Simulation summary

* TiMo2TaSi4 in #25, [010] axis strained uniaxially by +3%: HISS theoretical band gap 0.00 eV
* Ca2ScS3 in #164: PBEsol+SOC theoretical band gap 0.00 eV
* CaNi4S2O6 in #164: DFT-HSE06 (remark: doubtful) theoretical band gap 0.30 eV
* B3N2P in #119, at 20 GPa: DFT-HSE06 theoretical band gap 2.21 eV
* zinc-blende GaN in F-43m, +2% biaxial strain in the (110) plane: DFT-r2SCAN theoretical band gap 1.79 eV; vs measured: unstrained GaN (zincblende, F-43m): band gap 3.3 eV (low temperature)
* AgMgZnGaS4 in #82: DFT (LDA) theoretical band gap 1.77 eV
* MnPtNi4 in #10: DFT-HSE06 theoretical band gap 0.00 eV
* Nb2TaMo2 in #139: HSE03 theoretical band gap 0.00 eV
* Ta3Ru4Al in Cmmm: HSE12 theoretical band gap 0.00 eV
* KPN2 in #227: DD-PBE0 theoretical band gap 4.64 eV
* R-niobium pentoxide, +1.8% shear, axes [010] and [001]: DFT-PBEsol theoretical band gap 2.17 eV; vs measured: Nb2O5 (phase not stated): band gap 3.4 eV (n-type)
* RbKTl2S2 in Pm: DFT-HSE06 theoretical band gap 2.20 eV
* Gd3GaO in #221, [001] axis strained uniaxially by -1.2%: HSE12s (remark: not the ground state) theoretical band gap 0.00 eV
* cesium calcium chloride in #127: DFT-HSE06 theoretical band gap 6.93 eV
* calcium thioaluminate in #97: r²SCAN+SOC theoretical band gap 4.03 eV; vs measured: CaAl2S4 (Fddd): optical gap 4.83 eV (at 13 K, by optical absorption, on a single crystal)
* InGaAlSb3 in #8: r²SCANh+SOC theoretical band gap 0.65 eV